formula & space group & case & theory & remark & result & lab value \\
\hline
zircon-type ZrSiO$_4$ & - & - & DFT (PBEsol) & - & volume 10.9 Å³/atom & volume = 10.86 Å³/atom (diffraction) \\
V2RuCoGe2 & Pmn21 & (100) surface, 5.7 Å film & DFT-LDA & - & density of states within about 0.2 eV of the Fermi level 1.083 states/eV per atom & - \\
HfTiSi$_2$ & Pmn2$_1$ & - & revPBE & doubtful: it includes the strain energy of another functional's geometry & formation energy -0.77 eV/atom & - \\
gamma-MoC & - & (11$\bar{2}$0)-oriented surface, 10.2 Å thick film & rSCAN & - & density of states within about 0.2 eV of the Fermi level 0.413 states/eV per atom & - \\
Ni & - & (111)-oriented surface, 4.0 Å thick film & WC & - & magnetic moment 0.72 μB/atom & - \\
L11 NiCu & - & (11$\bar{2}$0)-oriented surface, 3.8 Å thick film & DFT (PBE) & - & spin polarisation near the Fermi level -63.53 %; largest spin moment on one atom 0.659 μB & - \\
VWN$_2$ & Pmm2 & Nb replacing vanadium (Nb$_{V}$), substituted fraction x = 1/8 & r2SCAN meta-GGA & - & substitution energy 0.34 eV & - \\
La$_2$SO$_6$ & C2/c & - & HSE06@PBE & - & theoretical band gap 7.64 eV & band gap = 5.3 eV (monoclinic) \\